rhombohedral SrPtAuZn in R3m by r2SCAN+SOC -> electronic density of states near the Fermi level (within about 0.2 eV) 0.307 states/eV per atom, average Fermi velocity 6.738 10⁵ m/s
chalcopyrite CuTlTe₂, (001) biaxial strain, ε = -1% by r2SCAN -> lattice parameter a 6.244 Å, c lattice constant 12.81 Å, volumetric mass density 6.959 g cm⁻³, average distance from each atom to its closest neighbor 2.654 Å, shortest Te–neighbor distance in the first coordination shell 2.570 Å, longest Te–neighbour distance in the first coordination sphere 2.570 Å
orthorhombic KPbF₃ in Pmmn by PBEsol -> ΔEf -2.44 eV per atom
rhombohedral Mg₂Hg₂S₃Se in R3m, with the lattice vectors of Mg₂Cd₂S₃Se by HSE06 -> wavenumber of the lowest-lying optical phonon at the Brillouin zone centre (negative if imaginary) 22.33 cm-1
tetragonal FeCoNi in I4mm by MACE-MPA-0 (machine-learned potential) -> single-crystal elastic constant C44 106.5 GPa, ν (Hill average) 0.317, vL (polycrystal) 5.620 km/s, transverse wave speed cT in a polycrystalline solid 2.907 km/s, ΘD (elastic) 431.9 K [measured: FeCoNi (alloy, Fm-3m): Poisson's ratio = 0.34 (isotropic average from single-crystal sound velocities)]
hexagonal TiN (titanium nitride) in P6̄2m by SevenNet-0 (machine-learned potential) -> average volume per atom 10.5 Å3/atom [measured: TiN (Fm-3m): volume = 9.51 Å³/atom (diffraction)]
cubic VCr₂ in Fd3̄m by HSE06 -> average volume per atom 12.1 Å3/atom
trigonal GaAl₂N₃ in P3̄m1, at 2 gigapascals by r2SCAN -> volume change -0.738 %